Calculated properties

According to DFT-LDA, Ba2ZnSi2O7 in C2/c (remark: of the electrons alone, at long wavelengths) has an optical index n of 1.80 and a birefringence Δn of 0.0275.
As measured, AlAs (F-43m) has a refractive index of 3.178 (zincblende, 298 K, at band-gap photon energy). At the DFT (PBEsol) level, AlAs (remark: of the electrons alone, at long wavelengths) shows an optical index n of 3.09 and a birefringence Δn of 0.000.
Measurements on MgFe2O4 (spinel, Fd-3m) find a refractive index of 2.38 (at 589 nm). At the HSE06 hybrid DFT level, MgFe2O4 in Imma (on the r2SCAN+U structure) (remark: on the structure from r²SCAN+U, of the electrons alone, at long wavelengths) shows an optical index n of 2.16 and a birefringence Δn of 0.0628.
At the PBE+D3 level, orthorhombic LaGaO3 in Pnma (remark: of the electrons alone, at long wavelengths) shows an optical index n of 2.24 and a birefringence Δn of 0.0318.
When CaNb2O6 (Pbcn) is measured, the refractive index is 2.07 (fersmite, single crystal, least principal value). According to revPBE+D3, columbite-type CaNb2O6 (remark: of the electrons alone, at long wavelengths) has an optical index n of 2.16 and a birefringence Δn of 0.138.
At the revPBE level, BaTe4O9 in C2/c (remark: of the electrons alone, at long wavelengths) shows an optical index n of 2.01 and a birefringence Δn of 0.250.
At the r²SCAN with independent particles and r²SCAN's gap, at 589 nm level, MgGa2S4 in C2/c (geometry optimized with r2SCAN) shows an optical index n of 2.49 and a birefringence Δn of 0.0746.
At the r²SCAN0 level, alpha-NbO2 in I4_1/a (remark: of the electrons alone, at long wavelengths) shows an optical index n of 2.51 and a birefringence Δn of 0.331.
Experimentally, In2O3 (Ia-3) has a refractive index of 1.95 (at 1250 nm). According to PBE+D3, bixbyite In2O3 (remark: of the electrons alone, at long wavelengths) has an optical index n of 2.22 and a birefringence Δn of 0.000.
As measured, KIO4 (I41/a) has a refractive index of 1.6205 (tetragonal, at 589 nm). At the PBE+D3 level, KIO4 in I4_1/a (remark: of the electrons alone, at long wavelengths) shows an optical index n of 1.67 and a birefringence Δn of 0.0395.
As measured, KN3 (I4/mcm) has a size of the birefringence of 0.14 (at 589 nm, approximate value). At the PBE+D3 level, tetragonal KN3 in I4/mcm (remark: of the electrons alone, at long wavelengths) shows an optical index n of 1.60 and a birefringence Δn of 0.233.
In experiments on MgTa2O6 (P42/mnm), the refractive index is 2.07 (in the basal plane, direct focusing in a polarizing microscope). According to DFT (PBEsol), MgTa2O6 in P42/mnm (remark: of the electrons alone, at long wavelengths) has an optical index n of 2.27 and a birefringence Δn of 0.100.
As measured, CuBr (F-43m) has a refractive index of 2.16 (at 535 nm). According to RPBE, zinc blende CuBr (remark: of the electrons alone, at long wavelengths) has an optical index n of 2.40 and a birefringence Δn of 0.000.
At the DFT (PBE) level, Ba2TiGe2O8 in Cmm2 (remark: of the electrons alone, at long wavelengths) shows an optical index n of 1.86 and a birefringence Δn of 0.0443.
Experiment gives SbSI (phase not stated) a refractive index of 3.8 (greatest principal value). At the r2SCAN meta-GGA level, paraelectric SbSI in Pnma (at the r2SCAN+D4 geometry) (remark: of the electrons alone, at long wavelengths) shows an optical index n of 2.96 and a birefringence Δn of 0.971.
At the PBE+D3 level, Bi2O2Se in I4/mmm (remark: of the electrons alone, at long wavelengths) shows an optical index n of 3.55 and a birefringence Δn of 0.503.